First-principles data

A Sn-on-In substitution (site 1 of 4) in In₄Al₃As₆Sb (Cm, no. 8) (1-in-12 replacement) was studied in HSE06, where its computed largest Eg near the Fermi energy equals 0.611 eV and its computed gap between the highest occupied and lowest unoccupied levels equals 0.000 eV.

Within GGA-PBEsol, the Pt₈Ag (100) surface (I4/mmm, no. 139) (t_film = 20.2 Å) is found to have a DOS within ~0.2 eV of EF of 1.263 states/eV per atom.

Within GGA-PBEsol, a Ce-on-Ta substitution (site 1 of 2) in triclinic bismuth tantalate (1-in-4 replacement) is found to have a substitutional energy of 1.57 eV.

Within HSE06, La3Pt2Zn4 (C2/m) is found to have a DOS within ~0.4 eV of EF of 0.605 states/eV per atom.

Ba₂Ag₄SnAs₃ (P4̄m2, no. 115) was studied in optPBE-vdW, where its computed band-gap energy equals 0.00 eV.

FeAgO₄ (I4₁/a, no. 88) was studied in r²SCAN, where its density equals 5.443 g/cm^3, its average nearest-neighbor distance equals 1.754 Å, its lattice parameter a equals 4.842 Å and its Fe–neighbour distance averaged over the 4 closest atoms equals 1.642 Å.

the HgZn₄S₂Te₃ (112̄0) surface (R3m, no. 160) (t_film = 8.3 Å) was studied in r²SCAN, where its computed band-gap energy equals 1.76 eV.

Within r²SCAN, the ZrNiSi (112̄0) surface (P6₃mc, no. 186) (t_film = 8.0 Å) is found to have a DOS within ~0.2 eV of EF of 0.512 states/eV per atom.

Within GGA-PBEsol, Mg₂Zn₃S₄Te (R3m, no. 160) is found to have an elastic stiffness coefficient c44 of 8.13 GPa, a Poisson's ratio (Hill) of 0.370, a longitudinal wave velocity of the polycrystalline aggregate of 4.730 km s⁻¹, a S-wave velocity of the polycrystalline material of 2.149 km s⁻¹ and a θD^el of 256.6 K.

the Ti₂CoNi₂Si₄ (112̄0) surface (P3m1, no. 156) (t_film = 7.7 Å) was studied in r²SCAN+rVV10, where its E_vac − EF equals 4.48 eV.

Within PET-MAD-S 1.6 (machine-learned potential), a P-on-Po substitution in Ba₂CuPoO₆ (Fm3̄m, no. 225) (1-in-4 replacement) is found to have a substitutional energy of -3.07 eV.

A B-on-C substitution (site 6 of 7) in Hf₂Ta₃Nb₂C₇ (I4mm, no. 107) (14.3% B-doped) was studied in r²SCAN, where its lattice parameter a equals 3.203 Å, its c lattice constant equals 31.76 Å, its average distance from the impurity site to the 6 nearest atoms equals 2.269 Å and its ΔV/V (per-atom volumes) equals 1.191 %.

InGeTe₃ (P3̄1m, no. 162) was studied in vdW-DF3-opt1 (remark: doubtful: the gap is so narrow that the bands may be inverted), where its hole eff. mass (directional harmonic avg.) equals 0.232 m₀.

Within GGA-PBEsol, the CaPtAl (100) surface (Pnma, no. 62) (t_film = 7.1 Å) is found to have a DOS within ~0.2 eV of EF of 0.698 states/eV per atom.

Within GGA-PBEsol, the (110) surface of Mn2IrSi (F-43m) (8.1 Å film) (remark: doubtful) is found to have a DOS within ~0.2 eV of EF of 0.841 states/eV per atom, a spin polarisation in the vicinity of the Fermi level of -5.57 % and a highest spin magnetic moment among all atomic sites of 3.343 μB.

Within HSE06, a neutral Fe vacancy in LiLa2FeO6 (R-3) (40-atom cell, from the pure elements) (remark: not the ground state; doubtful: it includes the strain energy of another functional's geometry) is found to have a defect formation energy of 9.96 eV.

ZrTaSi (I4/mmm, no. 139) was studied in r²SCAN, where its DOS within ~0.2 eV of EF equals 0.471 states/eV per atom.

A neutral Se-on-S antisite defect (site 3 of 4) in Cd₈S₄SeTe₃ (P1, no. 1) (32-atom simulation cell, with respect to the elemental phases) was studied in r²SCAN (remark: doubtful: it includes the strain energy of another functional's geometry), where its defect formation energy equals 0.10 eV.

Within EAM (force field), the Ag₃Cu (100) surface (P4/nmm, no. 129) (t_film = 4.3 Å) is found to have a specific surface energy of 1.12 J m-2.

Within r²SCAN, the Sr₂CuO₂ClI (100) surface (I4mm, no. 107) (t_film = 9.9 Å) is found to have a computed band-gap energy of 0.00 eV.

An Ag-on-Au substitution in BaAuCu (P6̄m2, no. 187) (1-in-8 replacement) was studied in r²SCAN (remark: doubtful), where its DOS within ~0.4 eV of EF equals 0.393 states/eV per atom.

Within HISS, H substituting for O (site 1 of 4) in LaVO4 (P21/c) (1 in 16) is found to have a computed largest Eg near the Fermi energy of 3.971 eV, a computed gap between the highest occupied and lowest unoccupied levels of 3.971 eV, a total magnetization of the cell of 1 μB and a highest spin magnetic moment among all atomic sites of 0.743 μB. In the lab, undoped LaVO4 (monoclinic monazite, P21/c) shows a band gap of 3.5 eV (powder).

Within MACE-MPA-0 (machine-learned potential), the Mg₂AgAlSe₄ (100) surface (I4̄2m, no. 121) (t_film = 11.9 Å) is found to have a specific surface energy of 0.71 J m-2.

Within GGA-PBEsol, Ag₃CuAl₂ (P4mm, no. 99) is found to have a volume of 15.2 Å³/atom.